Relaxed structures from a DFT study of Er on Al's site in Y3Al5O12 (Ia-3d)

They can include metastable forms and reference structures, such as a clean host or a free molecule. Learned potentials proposed many of the starting structures, and made any amorphous part.

A periodic cell (Al19ErO48Y12), relaxed in r2SCAN with forces of up to 0.20 eV/Å left:
80
Lattice="6.0052 6.0052 -6.0052 6.0052 6.0052 6.0052 6.0052 -6.0052 -6.0052" pbc="T T T"
O 11.64 0.751 -10.011
Al 10.494 0.016 -8.913
O 13.245 2.423 -8.626
O 9.336 1.22 -8.358
Al 12.008 2.996 -7.513
O 8.42 3.396 -7.205
O 7.78 -0.395 -6.616
O 6.758 -4.004 -6.381
O 11.405 1.775 -6.401
O 12.606 4.209 -6.373
Al 9.002 -1.505 -6.011
Y 8.987 1.496 -6.013
Al 9.105 4.485 -5.991
Y 14.943 4.487 -6.045
O 6.646 1.747 -5.641
O 10.215 -0.366 -5.412
O 13.758 6.371 -5.367
O 8.007 5.631 -5.255
O 8.429 -2.617 -4.774
O 14.413 2.637 -4.79
O 9.661 3.327 -4.787
Y 6.044 -2.93 -4.491
Al 5.991 2.907 -4.486
Y 12.007 2.982 -4.506
O 12.379 0.64 -4.26
O 6.373 -0.593 -4.21
O 11.615 5.398 -4.232
O 8.643 1.216 -3.607
O 15.41 4.808 -3.593
O 9.393 7.24 -3.586
O 7.206 3.591 -3.399
O 13.229 8.405 -3.373
O 4.786 2.35 -3.328
Y 10.496 -0.038 -3.075
Al 3.004 -3.003 -3.005
Y 4.504 0.004 -2.985
Al 7.513 0.004 -2.998
Al 3.004 3.003 -3.004
Al 9.009 3.002 -3.004
Al 10.504 6.001 -3.011
Y 13.509 6.001 -3.024
Y 7.529 6.044 -2.931
O 13.232 3.656 -2.678
O 4.791 -2.402 -2.637
O 10.813 2.413 -2.609
O 8.625 -1.233 -2.424
O 2.609 1.2 -2.414
O 9.377 4.788 -2.402
O 6.401 0.607 -1.777
O 11.643 6.6 -1.799
O 5.643 5.366 -1.748
Y 6.011 3.024 -1.5
Al 12.027 3.099 -1.522
Y 11.975 8.936 -1.524
O 8.356 2.677 -1.222
O 3.606 3.37 -1.217
O 9.589 8.625 -1.236
O 10.011 0.373 -0.752
O 4.26 -0.367 -0.642
O 7.804 6.373 -0.596
O 11.371 4.259 -0.368
Er 0.002 0 -0.003
Al 6.006 0.001 -0.001
Y 3.075 1.518 0.037
Al 8.913 1.519 -0.018
Y 9.03 4.508 0.003
Al 6.008 6.006 -0.001
Al 12.011 6.005 -0.002
Al 9.016 7.514 0.002
O 5.412 1.798 0.365
O 6.614 4.23 0.394
O 11.262 10.009 0.372
O 10.237 6.402 0.606
O 9.598 2.607 1.197
Al 6.01 3.01 1.506
O 8.684 4.784 2.348
O 4.772 3.584 2.616
Al 7.528 5.989 2.905
Al 3.004 3.003 3
O 6.381 5.255 4.003

A periodic cell (Al19ErO48Y12, charge +2), relaxed in r2SCAN with forces of up to 0.23 eV/Å left:
80
Lattice="6.0052 6.0052 -6.0052 6.0052 6.0052 6.0052 6.0052 -6.0052 -6.0052" pbc="T T T"
O 11.511 -0.424 -10.291
Al 10.38 -0.248 -8.843
O 13.155 2.293 -8.717
O 9.444 1.173 -8.444
Al 12.004 2.962 -7.529
O 8.466 3.379 -7.24
O 7.763 -0.312 -6.6
O 11.39 1.78 -6.392
O 12.6 4.195 -6.388
O 6.752 -3.848 -6.293
Al 8.972 -1.471 -6.018
Y 9.036 1.519 -6.022
Al 9.114 4.496 -6.01
Y 14.841 4.504 -6.024
O 6.556 1.91 -5.673
O 10.218 -0.363 -5.447
O 13.759 6.4 -5.368
O 7.978 5.66 -5.327
O 5.297 4.385 -5.167
O 14.366 2.609 -4.785
O 9.649 3.345 -4.779
O 8.446 -2.564 -4.746
Y 6.125 -2.657 -4.492
Y 11.991 2.978 -4.492
Al 6.031 2.903 -4.36
O 12.358 0.626 -4.275
O 6.368 -0.458 -4.225
O 11.616 5.407 -4.234
O 8.654 1.213 -3.622
O 15.224 4.716 -3.571
O 9.375 7.238 -3.566
O 13.271 8.413 -3.39
O 4.766 2.374 -3.286
O 7.259 3.563 -3.324
Y 10.458 -0.102 -3.151
Al 3.087 -3.023 -3.037
Y 4.481 0.044 -2.952
Al 7.513 0.041 -2.973
Al 9.043 2.976 -2.975
Al 14.924 2.963 -2.979
Y 7.573 5.923 -2.971
Al 10.513 6.019 -3.012
Y 13.474 6.021 -3.037
Al 9.012 8.994 -2.994
O 13.172 3.656 -2.659
O 4.831 -2.348 -2.648
O 10.809 2.374 -2.564
O 8.552 -1.27 -2.428
O 2.539 1.178 -2.38
O 9.405 4.785 -2.405
O 6.402 0.635 -1.758
O 5.673 5.389 -1.754
O 11.638 6.671 -1.816
Y 12.062 8.953 -1.599
Al 11.974 3.174 -1.504
Y 6.036 2.999 -1.439
O 8.392 2.67 -1.186
O 3.578 3.398 -1.215
O 9.651 8.711 -1.172
O 10.018 0.309 -0.768
O 4.266 -0.342 -0.634
O 7.82 6.383 -0.628
O 11.353 4.367 -0.381
Er 12.107 0.211 -0.276
Al 6 0.005 0.003
Al 8.969 1.505 -0.008
Y 9.042 4.524 0.006
Al 6.024 6.023 -0.017
Al 11.972 6.114 -0.023
Al 9.014 7.531 -0.002
Y 3.123 1.557 0.082
O 5.41 1.802 0.388
O 6.627 4.241 0.396
O 10.229 6.443 0.624
O 9.756 2.552 1.194
Al 6.028 3.019 1.5
O 8.713 4.765 2.315
O 4.779 3.564 2.615
Al 7.534 5.96 2.835
O 6.389 5.192 3.944

A periodic cell (Al19ErO48Y12), relaxed in r2SCAN with forces of up to 0.40 eV/Å left:
80
Lattice="6.0052 6.0052 -6.0052 6.0052 6.0052 6.0052 6.0052 -6.0052 -6.0052" pbc="T T T"
O 11.616 0.589 -10.235
Al 10.513 -0.004 -9.002
O 13.158 2.418 -8.657
O 9.411 1.231 -8.413
Al 11.969 3.002 -7.514
O 8.422 3.361 -7.211
O 7.861 -0.353 -6.581
O 6.596 -4.217 -6.363
O 11.377 1.803 -6.358
O 12.66 4.192 -6.439
Al 9.053 -1.491 -5.997
Al 6.071 0.03 -5.97
Al 12.002 0.005 -5.989
Y 9.016 1.513 -5.968
Al 8.999 4.501 -5.993
Y 15.024 4.485 -6.033
Al 12.072 5.971 -6.03
O 6.656 1.808 -5.558
O 10.248 -0.36 -5.362
O 7.757 5.605 -5.419
O 13.862 6.349 -5.416
O 8.36 -2.565 -4.806
O 14.428 2.636 -4.79
O 9.595 3.425 -4.727
Y 5.996 -2.97 -4.525
Al 5.965 2.999 -4.482
Y 12.066 2.989 -4.508
O 11.901 5.254 -4.306
O 6.37 -0.599 -4.206
O 12.386 0.607 -4.206
O 9.113 7.311 -3.748
O 8.648 1.208 -3.595
O 15.415 4.769 -3.587
O 4.768 2.363 -3.353
O 13.266 8.422 -3.393
O 7.156 3.581 -3.343
Al 3.014 -2.996 -3.007
Al 8.946 -2.975 -3.03
Y 4.497 -0.003 -2.996
Al 7.509 -0.002 -2.997
Y 10.52 -0.003 -2.993
Al 3.014 2.99 -2.988
Al 8.946 2.97 -2.962
Y 7.42 5.998 -2.997
Er 10.513 6.002 -2.995
Y 13.6 6 -2.995
O 4.769 -2.371 -2.641
O 10.793 2.432 -2.63
O 13.266 3.58 -2.599
O 8.646 -1.213 -2.399
O 2.63 1.204 -2.391
O 9.12 4.694 -2.249
O 6.368 0.593 -1.788
O 5.608 5.41 -1.762
O 11.905 6.756 -1.686
Y 6 2.966 -1.477
Al 12.021 3.004 -1.499
Y 12.063 9.023 -1.482
O 9.593 8.572 -1.267
O 8.36 2.558 -1.185
O 3.641 3.359 -1.192
O 4.222 -0.372 -0.557
O 10.249 0.352 -0.628
O 7.756 6.398 -0.578
O 11.425 4.274 -0.427
Y 2.952 1.514 -0.011
Al 9.051 1.48 0.004
Y 8.958 4.485 0.016
Al 8.998 7.499 0.001
Al 12.003 11.998 -0.003
O 5.421 1.729 0.437
O 6.595 4.21 0.37
O 11.377 10.202 0.366
O 10.23 6.369 0.57
O 9.644 2.638 1.202
Al 6.017 2.996 1.512
O 8.636 4.794 2.399
O 4.785 3.562 2.642
Al 7.508 6.001 3.007
O 6.383 5.394 4.216

A periodic cell (Al19ErO48Y12, charge +2), relaxed in r2SCAN with forces of up to 0.34 eV/Å left:
80
Lattice="6.0052 6.0052 -6.0052 6.0052 6.0052 6.0052 6.0052 -6.0052 -6.0052" pbc="T T T"
O 11.634 0.617 -10.212
Al 10.509 0.023 -9
Al 9.037 3.048 -8.956
O 13.294 2.386 -8.662
O 9.39 1.251 -8.388
Al 12.027 3.007 -7.526
O 8.435 3.383 -7.156
O 7.848 -0.369 -6.522
O 11.379 1.788 -6.409
O 12.586 4.224 -6.353
O 6.665 -4.241 -6.345
Al 9.044 -1.511 -5.952
Al 6.092 0.038 -5.955
Al 11.981 0.008 -5.998
Y 8.999 1.517 -5.969
Y 15.019 4.519 -5.968
Al 6.013 5.986 -5.977
Al 9.048 4.545 -5.939
O 6.632 1.795 -5.562
O 7.797 5.67 -5.357
O 13.766 6.354 -5.404
O 10.242 -0.362 -5.349
O 14.419 2.648 -4.791
O 8.511 -2.73 -4.734
O 9.675 3.462 -4.669
Y 12.068 2.85 -4.573
Y 5.985 -3.013 -4.516
Al 5.947 3.006 -4.511
O 11.475 5.778 -4.414
O 6.387 -0.648 -4.228
O 12.355 0.635 -4.175
O 10.106 6.356 -4.133
O 8.66 1.218 -3.617
O 15.372 4.833 -3.613
O 4.738 2.407 -3.382
O 7.158 3.58 -3.406
O 13.239 8.47 -3.396
Y 4.483 0.039 -3.061
Y 13.594 6.194 -3.057
Al 7.488 0.042 -3.039
Y 10.518 0.013 -2.952
Al 15.021 3.06 -3.028
Y 7.473 5.995 -2.985
Al 8.971 -2.788 -2.925
Al 8.845 2.928 -2.942
O 4.827 -2.4 -2.661
O 13.068 3.792 -2.719
O 10.775 2.526 -2.584
Er 10.845 5.057 -2.527
O 2.556 1.299 -2.414
O 8.609 -1.129 -2.349
O 8.919 4.665 -2.097
O 6.344 0.643 -1.873
O 5.641 5.413 -1.796
O 11.855 6.696 -1.703
Al 12.114 2.908 -1.486
Y 5.97 3.072 -1.528
Y 12.032 8.988 -1.486
O 9.578 8.616 -1.263
O 8.29 2.52 -1.173
O 3.538 3.414 -1.246
O 4.205 -0.364 -0.738
O 10.237 0.385 -0.586
O 11.443 4.22 -0.459
O 7.723 6.441 -0.538
Al 6.003 0.076 -0.172
Y 3.045 1.479 -0.1
Al 9.004 1.486 0.027
Al 9.011 7.499 -0.008
Y 8.821 4.475 0.134
O 5.402 1.876 0.246
O 6.564 4.258 0.403
O 11.371 10.219 0.357
O 10.221 6.333 0.557
O 9.612 2.636 1.231
Al 5.959 3.001 1.493
O 8.634 4.816 2.456
O 4.755 3.58 2.663
Al 7.492 6.017 3.04
O 6.368 5.41 4.241

A periodic cell (Al19ErO48Y12, charge +4), relaxed in r2SCAN with forces of up to 0.33 eV/Å left:
80
Lattice="6.0052 6.0052 -6.0052 6.0052 6.0052 6.0052 6.0052 -6.0052 -6.0052" pbc="T T T"
O 11.648 0.615 -10.208
Al 10.518 0.014 -9.006
Al 9.034 3.049 -8.957
O 13.292 2.395 -8.647
O 9.405 1.248 -8.389
Al 12.023 3.015 -7.517
O 8.431 3.374 -7.163
O 7.839 -0.36 -6.528
O 11.383 1.777 -6.417
O 6.673 -4.257 -6.331
O 12.559 4.241 -6.329
Al 9.033 -1.522 -5.957
Al 11.979 -0.001 -6.004
Y 9.022 1.511 -5.981
Al 9.048 4.533 -5.97
Y 15.011 4.516 -5.981
Al 6.013 5.988 -5.966
Al 6.093 0.035 -5.925
O 6.632 1.792 -5.567
O 10.239 -0.382 -5.362
O 13.738 6.37 -5.401
O 7.844 5.673 -5.327
O 14.41 2.648 -4.8
O 8.502 -2.736 -4.736
O 9.691 3.478 -4.675
Y 12.084 2.804 -4.578
Y 5.998 -3.017 -4.506
Al 5.943 3.007 -4.515
O 11.379 5.748 -4.431
O 6.382 -0.647 -4.215
O 12.351 0.608 -4.186
O 10.208 6.443 -4.051
O 8.667 1.217 -3.644
O 15.367 4.834 -3.627
O 4.737 2.402 -3.39
O 7.16 3.579 -3.413
O 13.236 8.465 -3.393
Y 4.477 0.046 -3.06
Y 13.623 6.206 -3.053
Al 7.497 0.049 -3.047
Y 10.518 0.002 -2.952
Al 8.849 2.92 -2.99
Al 15.032 3.056 -3.049
Y 7.458 6.004 -2.954
Al 8.958 -2.774 -2.923
O 4.817 -2.398 -2.654
O 13.017 3.828 -2.724
O 10.774 2.51 -2.573
Er 10.876 5.01 -2.464
O 2.536 1.315 -2.424
O 8.604 -1.118 -2.34
O 8.933 4.615 -2.111
O 6.361 0.676 -1.876
O 5.636 5.4 -1.794
O 11.856 6.699 -1.693
Al 12.125 2.881 -1.474
Y 5.946 3.084 -1.526
Y 12.031 9.019 -1.492
O 3.521 3.421 -1.265
O 9.587 8.62 -1.27
O 8.286 2.501 -1.205
O 4.2 -0.345 -0.734
O 10.234 0.384 -0.58
O 7.732 6.433 -0.558
O 11.454 4.209 -0.448
Al 6.005 0.084 -0.198
Y 3.013 1.5 -0.131
Al 9.009 1.482 0.036
Al 9.012 7.508 -0.02
Y 8.819 4.493 0.177
O 5.391 1.866 0.258
O 6.572 4.25 0.395
O 11.382 10.23 0.363
O 10.218 6.334 0.551
O 9.608 2.641 1.225
Al 5.959 3.007 1.494
O 8.638 4.819 2.461
O 4.75 3.585 2.66
Al 7.488 6.015 3.039
O 6.378 5.411 4.253

A periodic cell (Al19ErO48Y12, charge +3, atomic moments summing to 0.9 μB), relaxed in r2SCAN with forces of up to 0.59 eV/Å left:
80
Lattice="6.0052 6.0052 -6.0052 6.0052 6.0052 6.0052 6.0052 -6.0052 -6.0052" pbc="T T T"
O 11.649 0.612 -10.203
Al 10.514 0.015 -9.004
Al 9.038 3.049 -8.96
O 13.283 2.406 -8.648
O 9.407 1.251 -8.384
Al 12.013 3.021 -7.512
O 8.433 3.375 -7.16
O 7.849 -0.358 -6.539
O 11.379 1.779 -6.412
O 6.676 -4.269 -6.325
O 12.548 4.243 -6.318
Al 9.036 -1.509 -5.954
Al 6.097 0.048 -5.954
Al 11.971 -0.007 -5.998
Y 9.011 1.518 -5.958
Al 9.049 4.531 -5.968
Y 15.01 4.516 -5.968
Al 6.01 5.977 -5.958
O 6.63 1.797 -5.572
O 13.729 6.358 -5.386
O 10.235 -0.368 -5.348
O 7.858 5.682 -5.312
O 14.418 2.64 -4.802
O 8.503 -2.74 -4.741
O 9.713 3.51 -4.656
Y 12.093 2.783 -4.574
Y 5.983 -3.013 -4.504
Al 5.953 3.005 -4.51
O 11.378 5.814 -4.43
O 6.391 -0.645 -4.24
O 12.352 0.599 -4.179
O 10.197 6.436 -4.105
O 8.667 1.234 -3.63
O 15.367 4.836 -3.622
O 4.735 2.407 -3.387
O 7.157 3.587 -3.402
O 13.234 8.461 -3.392
Y 4.487 0.042 -3.087
Al 7.493 0.056 -3.059
Al 15.026 3.061 -3.045
Y 13.628 6.202 -3.014
Al 8.952 -2.767 -2.924
Y 10.511 0.021 -2.939
Al 8.84 2.937 -2.947
Y 7.448 6.009 -2.935
O 4.82 -2.386 -2.653
O 13.052 3.793 -2.725
O 10.795 2.496 -2.577
Er 10.883 4.991 -2.468
O 2.54 1.304 -2.432
O 8.601 -1.114 -2.346
O 8.952 4.677 -2.13
O 6.345 0.66 -1.898
O 5.627 5.4 -1.789
O 11.836 6.68 -1.723
Al 12.138 2.86 -1.479
Y 5.967 3.067 -1.53
Y 12.023 8.986 -1.488
O 3.524 3.424 -1.261
O 9.574 8.621 -1.271
O 8.295 2.529 -1.175
O 4.201 -0.342 -0.726
O 10.224 0.379 -0.564
O 11.464 4.193 -0.468
O 7.722 6.431 -0.546
Al 6.013 0.091 -0.228
Y 3.01 1.502 -0.164
Al 8.988 1.487 0.035
Al 9.014 7.493 -0.024
Y 8.813 4.47 0.136
O 5.392 1.869 0.257
O 6.566 4.252 0.395
O 11.38 10.222 0.364
O 10.224 6.322 0.54
O 9.611 2.632 1.238
Al 5.963 3.012 1.493
O 8.636 4.813 2.453
O 4.745 3.569 2.659
Al 7.489 6 3.04
O 6.376 5.408 4.259

A periodic cell (Al39ErO96Y24), relaxed in r2SCAN:
160
Lattice="0 0 -12.0104 0 12.0104 0 12.0104 0 0" pbc="T T T"
Y 3.081 1.526 -11.961
Y 9.012 4.511 -12.004
Al 3.097 10.495 -11.996
O 5.406 1.798 -11.635
O 6.605 4.224 -11.638
O 0.639 7.751 -11.648
O 11.261 10.014 -11.644
O 7.752 0.362 -11.373
O 4.221 5.644 -11.411
O 10.228 6.396 -11.396
O 1.997 11.644 -11.26
O 9.596 2.612 -10.811
O 2.449 3.402 -10.758
O 8.401 8.641 -10.794
O 3.65 9.338 -10.791
Al 6.009 3.018 -10.501
Y 0.05 3.08 -10.485
Al 11.997 8.914 -10.495
Y 6.005 8.991 -10.503
O 0.376 5.406 -10.212
O 6.377 6.612 -10.221
O 5.615 11.396 -10.227
O 11.646 0.751 -10.014
O 3.404 1.252 -9.563
O 8.641 4.787 -9.617
O 2.634 7.22 -9.608
O 9.399 10.811 -9.596
O 7.221 2.401 -9.378
O 4.81 3.633 -9.363
O 1.2 9.595 -9.398
O 10.792 8.361 -9.338
Al 3.031 3.03 -8.98
Al 9.008 2.998 -9.011
Al 1.51 6.009 -8.993
Y 4.509 6.014 -9
Al 7.507 6 -9.008
Y 10.504 6.006 -8.991
Al 3 9.007 -9.012
Al 9.013 9.011 -9.007
Al 4.508 12.009 -8.999
Y 7.499 12.004 -9.012
Y 1.527 0.049 -8.93
Al 10.496 0.014 -8.915
O 1.254 2.447 -8.608
O 10.795 3.61 -8.641
O 4.792 8.402 -8.63
O 7.224 9.616 -8.64
O 9.339 1.219 -8.361
O 2.649 4.809 -8.377
O 8.631 7.219 -8.401
O 3.37 10.794 -8.4
O 5.645 0.599 -7.79
O 6.378 5.402 -7.79
O 0.373 6.605 -7.786
O 11.649 11.372 -7.751
Al 0 3.011 -7.504
Y 6.014 3.01 -7.502
Y 0.007 9.012 -7.498
Al 6.011 9.008 -7.507
O 3.634 2.647 -7.201
O 8.402 3.38 -7.219
O 2.395 8.64 -7.223
O 9.61 9.377 -7.221
O 1.8 0.375 -6.604
O 10.222 5.634 -6.611
O 4.222 6.378 -6.608
O 7.787 11.637 -6.604
O 11.397 1.783 -6.396
O 0.601 4.22 -6.367
O 6.609 7.79 -6.378
O 5.399 10.221 -6.376
Al 0.001 0 -6.005
Al 6.006 0 -6.005
Al 3.019 1.509 -6.002
Y 8.992 1.508 -6.006
Y 3.011 4.508 -5.997
Al 9.009 4.503 -6.001
Al 0.001 6.005 -6.005
Al 6.006 6.005 -6.005
Al 3.004 7.507 -6.01
Y 9.001 7.503 -6.013
Y 3.02 10.503 -6.004
Al 8.993 10.501 -6.009
O 6.613 1.789 -5.634
O 5.403 4.221 -5.632
O 11.412 7.79 -5.644
O 0.615 10.227 -5.614
O 4.225 0.372 -5.406
O 7.791 5.632 -5.403
O 1.79 6.376 -5.399
O 10.213 11.635 -5.406
O 2.402 2.632 -4.79
O 9.618 3.37 -4.788
O 3.61 8.63 -4.791
O 8.378 9.363 -4.809
Al 6.001 3.002 -4.504
Y 12.005 2.998 -4.512
Al 0.002 8.999 -4.506
Y 5.998 9 -4.508
O 0.362 0.638 -4.259
O 11.639 5.406 -4.224
O 5.633 6.608 -4.221
O 6.367 11.411 -4.22
O 8.643 1.216 -3.61
O 3.381 4.791 -3.61
O 9.363 7.201 -3.633
O 2.673 10.791 -3.649
O 4.788 2.394 -3.37
O 7.22 3.609 -3.381
O 1.217 8.4 -3.369
O 10.758 9.563 -3.403
Al 1.516 11.996 -3.096
Y 10.485 11.961 -3.08
Y 4.513 0.006 -2.998
Al 7.505 0.001 -3.011
Al 2.999 2.999 -3.004
Al 9.012 3.003 -2.999
Y 1.508 6.004 -3.02
Al 4.505 6.01 -3.003
Y 7.503 5.996 -3.011
Al 10.502 6.002 -3.018
Al 3.005 9.012 -2.999
Al 8.981 8.98 -3.03
O 1.22 3.649 -2.672
O 10.812 2.415 -2.612
O 7.202 8.377 -2.648
O 4.791 9.609 -2.633
O 2.612 1.199 -2.414
O 9.378 4.79 -2.402
O 3.371 7.223 -2.394
O 8.608 10.758 -2.447
O 0.367 11.259 -1.996
O 6.397 0.614 -1.783
O 5.635 5.398 -1.79
O 11.636 6.605 -1.799
Y 6.007 3.019 -1.508
Al 0.015 3.096 -1.515
Y 11.962 8.93 -1.525
Al 6.002 8.992 -1.509
O 9.563 8.608 -1.253
O 8.361 2.672 -1.219
O 3.611 3.369 -1.217
O 2.416 9.398 -1.2
O 10.015 0.366 -0.75
O 1.784 5.614 -0.614
O 7.791 6.367 -0.6
O 4.26 11.649 -0.638
O 0.751 1.996 -0.366
O 11.373 4.259 -0.362
O 5.406 7.786 -0.373
O 6.605 10.212 -0.376
Er 0.001 0 0
Al 6.006 0 0
Al 8.915 1.515 -0.015
Al 3.012 4.506 -0.001
Al 0.001 6.005 0
Al 6.006 6.005 0
Y 2.999 7.498 -0.006
Al 9 7.504 0.001
Y 8.931 10.484 -0.05

A periodic cell (Al19ErO48Y12), relaxed in HSE06:
80
Lattice="6.0052 6.0052 -6.0052 6.0052 6.0052 6.0052 6.0052 -6.0052 -6.0052" pbc="T T T"
O 11.646 0.753 -10.003
Al 10.496 0.019 -8.909
O 13.245 2.427 -8.626
O 9.332 1.218 -8.356
Al 12.006 2.995 -7.515
O 8.421 3.4 -7.201
O 7.783 -0.394 -6.615
O 6.76 -3.996 -6.374
O 11.405 1.777 -6.401
O 12.606 4.204 -6.371
Y 14.937 4.482 -6.052
Al 9.002 -1.508 -6.013
Al 6.006 0 -6.007
Y 8.985 1.5 -6.016
Al 9.109 4.49 -5.989
O 6.648 1.747 -5.647
O 10.21 -0.364 -5.413
O 13.758 6.366 -5.366
O 8.015 5.638 -5.253
O 8.434 -2.618 -4.774
O 14.411 2.64 -4.793
O 9.663 3.325 -4.79
Y 6.051 -2.926 -4.485
Al 5.988 2.903 -4.491
Y 12.003 2.979 -4.506
O 12.372 0.641 -4.26
O 6.371 -0.593 -4.205
O 11.617 5.398 -4.23
O 8.646 1.214 -3.609
O 15.412 4.811 -3.591
O 9.393 7.239 -3.581
O 7.201 3.59 -3.402
O 13.226 8.404 -3.368
O 4.79 2.349 -3.326
Y 10.489 -0.044 -3.081
Al 3.004 -3.002 -3.005
Y 4.505 0.009 -2.981
Al 7.514 0.006 -2.997
Al 3.004 3.003 -3.004
Al 9.009 3.003 -3.004
Al 10.504 6 -3.012
Y 13.512 5.997 -3.027
Y 7.531 6.05 -2.927
O 13.228 3.657 -2.682
O 4.793 -2.399 -2.641
O 10.818 2.415 -2.607
O 8.625 -1.233 -2.428
O 2.606 1.195 -2.417
O 9.373 4.791 -2.4
O 6.401 0.607 -1.779
O 11.647 6.599 -1.803
O 5.647 5.365 -1.748
Y 6.016 3.027 -1.502
Al 12.03 3.103 -1.518
Y 11.967 8.931 -1.526
O 8.356 2.68 -1.218
O 3.608 3.366 -1.216
O 9.585 8.623 -1.235
O 10.003 0.367 -0.755
O 4.26 -0.361 -0.643
O 7.808 6.37 -0.596
O 11.37 4.259 -0.362
Al 6.007 0 -0.002
Y 3.08 1.522 0.043
Al 8.909 1.516 -0.02
Y 9.033 4.506 0.007
Al 6.007 6.005 -0.001
Al 9.017 7.514 0.005
O 5.413 1.802 0.362
O 6.614 4.229 0.393
O 11.259 10.001 0.365
O 10.235 6.4 0.607
O 9.597 2.605 1.192
Al 6.013 3.01 1.506
O 8.686 4.788 2.348
O 4.773 3.579 2.616
Al 7.522 5.987 2.901
Al 3.004 3.003 3.001
O 6.373 5.252 3.995
Er 6.007 6.006 6.003

A periodic cell (Al19ErO48Y12, charge +1, net moment 1 μB), relaxed in HSE06 with forces of up to 0.10 eV/Å left:
80
Lattice="6.0052 6.0052 -6.0052 6.0052 6.0052 6.0052 6.0052 -6.0052 -6.0052" pbc="T T T"
O 11.617 0.743 -10.035
Al 10.479 0.024 -8.92
Al 14.966 2.975 -8.908
O 13.207 2.46 -8.68
O 9.304 1.221 -8.359
Al 12.002 3.019 -7.51
O 8.386 3.403 -7.182
O 7.784 -0.423 -6.605
O 11.413 1.795 -6.41
O 12.627 4.209 -6.367
O 6.84 -3.927 -6.289
Al 9.087 -1.463 -6.091
Al 6.003 -0.033 -5.994
Al 12.018 0.027 -6.026
Y 8.979 1.506 -6.011
Al 9.118 4.479 -5.978
Y 14.961 4.504 -6.015
Al 12.024 5.994 -6.013
O 6.636 1.73 -5.644
O 10.233 -0.313 -5.441
O 13.762 6.373 -5.357
O 8.034 5.642 -5.252
O 14.415 2.638 -4.787
O 9.668 3.312 -4.781
O 8.728 -2.563 -4.724
Y 5.855 -2.967 -4.467
Al 5.989 2.9 -4.487
Y 12.011 2.98 -4.506
O 12.371 0.649 -4.268
O 6.377 -0.656 -4.204
O 11.61 5.4 -4.229
O 8.622 1.211 -3.607
O 15.402 4.807 -3.592
O 9.379 7.241 -3.539
O 7.202 3.592 -3.406
O 13.175 8.427 -3.354
O 4.785 2.336 -3.337
Y 10.464 0.015 -3.088
Y 4.495 0.008 -2.983
Al 7.508 -0.023 -2.994
Al 9.008 3 -2.998
Y 7.513 6.029 -2.951
Al 10.497 5.989 -3.001
Y 13.499 5.982 -3.029
Al 14.971 9.02 -2.978
O 13.234 3.653 -2.677
O 4.745 -2.396 -2.601
O 10.839 2.394 -2.586
O 8.637 -1.236 -2.393
O 2.583 1.175 -2.4
O 9.363 4.78 -2.403
O 6.393 0.596 -1.789
O 5.637 5.374 -1.763
O 11.644 6.581 -1.788
Y 6.022 3.018 -1.525
Al 12.056 3.103 -1.498
Y 11.969 8.888 -1.485
O 8.351 2.676 -1.219
O 3.625 3.348 -1.236
O 9.606 8.628 -1.214
O 10.024 0.39 -0.741
O 4.266 -0.372 -0.64
O 7.81 6.389 -0.617
O 11.338 4.237 -0.358
Er 0.037 0.008 -0.037
Y 3.134 1.494 0.041
Al 8.907 1.519 -0.021
Y 9.004 4.515 -0.012
Al 9.02 7.508 0.022
O 5.426 1.79 0.345
O 6.613 4.237 0.369
O 11.287 10.015 0.365
O 10.232 6.385 0.617
O 9.573 2.613 1.209
Al 6.027 3.005 1.46
O 8.673 4.779 2.344
O 4.684 3.6 2.488
Al 7.507 5.97 2.887
Al 9.007 8.997 2.996
O 6.322 5.203 3.945

A periodic cell (Al19ErO48Y12, charge +2), relaxed in HSE06 with forces of up to 0.15 eV/Å left:
80
Lattice="6.0052 6.0052 -6.0052 6.0052 6.0052 6.0052 6.0052 -6.0052 -6.0052" pbc="T T T"
O 11.506 -0.427 -10.296
Al 10.383 -0.249 -8.84
O 13.149 2.289 -8.722
O 9.44 1.167 -8.443
Al 12.002 2.96 -7.531
O 8.469 3.378 -7.236
O 7.765 -0.307 -6.599
O 11.387 1.78 -6.393
O 12.602 4.189 -6.385
O 6.749 -3.837 -6.286
Al 8.968 -1.472 -6.02
Y 9.038 1.523 -6.024
Al 9.116 4.499 -6.007
Y 14.834 4.507 -6.031
O 6.55 1.92 -5.68
O 10.213 -0.361 -5.447
O 13.761 6.394 -5.367
O 7.985 5.668 -5.324
O 5.295 4.404 -5.14
O 14.367 2.615 -4.79
O 9.652 3.341 -4.783
O 8.447 -2.566 -4.745
Y 6.131 -2.641 -4.485
Y 11.988 2.973 -4.495
Al 6.03 2.906 -4.359
O 12.351 0.626 -4.277
O 6.366 -0.453 -4.22
O 11.616 5.409 -4.232
O 8.66 1.207 -3.621
O 15.223 4.717 -3.556
O 9.371 7.236 -3.563
O 13.27 8.413 -3.386
O 4.772 2.369 -3.28
O 7.258 3.561 -3.321
Y 10.454 -0.114 -3.158
Al 3.091 -3.022 -3.04
Al 7.513 0.044 -2.969
Al 9.045 2.973 -2.973
Al 14.921 2.963 -2.977
Y 7.574 5.918 -2.968
Al 10.512 6.019 -3.012
Y 13.476 6.018 -3.043
Al 9.008 8.992 -2.99
Y 4.489 0.043 -2.948
O 4.833 -2.349 -2.653
O 13.164 3.659 -2.666
O 10.815 2.378 -2.564
O 8.554 -1.268 -2.431
O 2.538 1.169 -2.388
O 9.402 4.788 -2.406
O 6.402 0.637 -1.756
O 5.677 5.385 -1.755
O 11.644 6.671 -1.822
Y 12.061 8.947 -1.607
Al 11.975 3.181 -1.503
Y 6.043 2.997 -1.442
O 8.391 2.674 -1.181
O 3.575 3.388 -1.207
O 9.65 8.717 -1.169
O 10.012 0.302 -0.77
O 4.265 -0.335 -0.634
O 7.825 6.377 -0.63
O 11.353 4.369 -0.376
Er 12.109 0.212 -0.286
Al 6.001 0.003 0.004
Al 8.969 1.503 -0.01
Y 9.048 4.521 0.008
Al 6.024 6.022 -0.019
Al 11.969 6.118 -0.022
Al 9.013 7.532 -0.003
Y 3.132 1.557 0.096
O 5.411 1.808 0.386
O 6.626 4.237 0.395
O 10.225 6.443 0.621
O 9.752 2.554 1.189
Al 6.031 3.019 1.502
O 8.72 4.771 2.31
O 4.777 3.558 2.615
Al 7.53 5.954 2.825
O 6.382 5.186 3.932
